First-principles data

rVV10 gives Ge20H46N2O2Zn2 [P-1] a mean atomic volume of 14.0 Å³/atom.
GGA-PBEsol predicts that ZrTa3C4 [C2/m] (-0.8% uniaxial strain along [100]) has a mean atomic volume of 11.3 Å³/atom.
r2SCAN meta-GGA gives tetragonal O₂P₂Se [I4/mmm, No. 139] a mean atomic volume of 12.6 Å³/atom.
GFN1-xTB (tight binding) gives cubic Pb₃Se₄Zn [P4̄3m, No. 215] a mean atomic volume of 33.7 Å³/atom.
As measured, BP (F-43m) has a volume of 11.68 Å³/atom (diffraction). rev-vdW-DF2 predicts that hexagonal BP [P6₃/mmc, No. 194] has a mean atomic volume of 17.2 Å³/atom.
As measured, C4H5N3O2 (P1) has a volume of 9.69 Å³/atom (105 K, diffraction). HSE06+D3(BJ) gives triclinic C₄H₅N₃O₂ [P1, No. 1] a mean atomic volume of 9.7 Å³/atom.
In experiments on AsSU (P4/nmm), the volume is 20.41 Å³/atom (diffraction). r2SCAN meta-GGA predicts that tetragonal AsSU [P4/nmm, No. 129] has a mean atomic volume of 21.4 Å³/atom.
GGA-PBEsol predicts that Cd4Pd2GaAl [P-6m2] (+2.4% biaxial strain in the (0001) plane) has a mean atomic volume of 18.6 Å³/atom.